tetragonal FeF2 (P4_2/mnm, #136)
functional: PBEsol
cell volume per atom: 12 Å³ per atom
observed: volume = 12.17 Å³/atom (diffraction)

Li2Cu2NCl (Immm)
functional: SevenNet-l3i5 (machine-learned potential)
cell volume per atom: 16 Å³ per atom

WTe2, two-dimensional structure
functional: WC
calculated E_gap: 1.2 eV

Ga6AlP3As4 (R3m)
functional: PBEsol
conduction-band effective mass: 0.15 m0

WMoS4, two-dimensional structure, +3% uniaxial strain in its plane, at right angles to a shortest lattice vector
functional: Stillinger-Weber (force field)
remark: without LO-TO splitting
maximum zone-center phonon frequency (no LO-TO splitting): 498 1/cm

AgCuSn (I4mm), at 16 GPa
functional: LDA
cell volume per atom: 15 Å³ per atom

tetragonal TlInAs2 (P4/mmm, #123)
functional: SevenNet-l3i5 (machine-learned potential)
cell volume per atom: 26 Å³ per atom

L21 FeCo2Ge, at 7.5 GPa
functional: PBE
remark: doubtful
D(E) averaged from about 0.2 eV below to about 0.2 eV above EF: 0.817 states/eV per atom
spin polarization near the Fermi level: -53.77 %

hexagonal B2NP (P-6m2, #187), at 3 GPa
functional: PBE+D3(BJ)
cell volume per atom: 12 Å³ per atom

tetragonal Sr2NiMoO6, +3% uniaxial strain along [100]
functional: PET-OMat-S (machine-learned potential)
cell volume per atom: 13 Å³ per atom
observed: unstrained Sr2NiMoO6 (I4/m): volume = 12.16 Å³/atom (diffraction)

hexagonal WMoN2 (P6_3/mmc, #194), +1.5% uniaxial strain along [0001], other dimensions held
functional: PBEsol
D(E) averaged from about 0.2 eV below to about 0.2 eV above EF: 0.376 states/eV per atom
strain energy: 5.336 meV/atom
σ (uniaxial, tension positive): 11.68 GPa

cubic Cu2O (Pn-3m, #224), +3% biaxial strain in the (001) plane
functional: PBE
calculated E_gap: 0.3 eV
observed: unstrained Cu2O (Pn-3m): band gap = 2.1 eV (direct)

monoclinic CaHfAl5Sb5 (Cm, #8)
functional: PBEsol
d_min(Sb–first shell): 2.692 Å
d_max from Sb to its first coordination shell: 3.613 Å

cubic La3ScBr3 (Pm-3m, #221)
functional: PBE
cell volume per atom: 35 Å³ per atom

orthorhombic In3Ga2Sb3As2 (Imm2, #44)
functional: PET-OMAD-S (machine-learned potential)
bulk modulus B: 48 GPa

tetragonal SnSi4C5 (I-4, #82)
functional: HSE06@PBE
calculated minimum direct band gap: 3.007 eV

orthorhombic Cs2HgS2 (Pbam, #55), -1.2% biaxial strain in the (010) plane
functional: PBEsol
conduction-band effective mass: 0.55 m0

tetragonal Cu2CdZnO4 (P4/mmm, #123)
functional: PBEsol
D(E) averaged from about 0.2 eV below to about 0.2 eV above EF: 0.489 states/eV per atom
VRH shear modulus G: 41.51 GPa
Young's modulus E in the Hill approximation: 115.4 GPa
elastic modulus C11: 217.3 GPa
elastic modulus C12: 156.9 GPa
elastic modulus C13: 153.5 GPa

orthorhombic K5PS4Cl2 (Amm2, #38), on the lattice of Ag5PS4Cl2
functional: revPBE
calculated minimum direct band gap: 2.867 eV

stannite-type CuZn2GaS4, -1.5% uniaxial strain along [001]
functional: PBEsol
remark: without LO-TO splitting
maximum zone-center phonon frequency (no LO-TO splitting): 351 1/cm

tetragonal Sr2PbTiO6 (P4mm, #99)
functional: LAK
conduction-band effective mass: 0.36 m0

trigonal Hf2SSe3 (P-3m1, #164), P-3m1 order with 12% unlike pairs
functional: PBE+D3(BJ)
E − E(P3m1 ordering): 2.510 meV/atom

Cs2NaBiI6 (P4/mmm), P4/mmm order with 67% unlike pairs
functional: PBE+D3
E − E(Fm-3m ordering): 24.13 meV/atom

AgSb2Au (Cmmm)
functional: revPBE
remark: doubtful: it includes the strain energy of another functional's geometry
heat of formation: 0.2 eV per atom